{"formula": "Bi1 I2 Li5", "sg": "R3m", "xc": "r2SCAN+rVV10", "volume [Å³ per atom]": 27.4}
{"formula": "Ac1 Au1 Sn1", "sg": "P6₃mc", "xc": "r2SCAN+rVV10", "volume [Å³ per atom]": 28.5}
{"formula": "BeGaAsTe", "sg": "P-421m", "xc": "DFT (r2SCAN)", "volume [Å³ per atom]": 22.6}
{"formula": "Bi1 Pt1 Sb1", "sg": "P2₁3", "xc": "r2SCAN+rVV10", "volume [Å³ per atom]": 24.0}
{"formula": "boron(III) chloride", "sg": "P6₃/m", "xc": "r2SCAN+rVV10", "volume [Å³ per atom]": 24.8, "measured": "volume 26.21 Å³/atom (diffraction)"}
{"formula": "B2 Ce1 Co2 N1", "sg": "I4/mmm", "xc": "DFT-PBE", "volume [Å³ per atom]": 10.7}
{"formula": "tetragonal KAlF4", "sg": "P4/mbm", "xc": "DFT-PBE", "volume [Å³ per atom]": 13.8, "measured": "volume 13.06 Å³/atom (diffraction)"}
{"formula": "Al1 O6 Ru1 Sr2", "sg": "Fm3̄m", "xc": "DFT (r2SCAN)", "volume [Å³ per atom]": 11.4}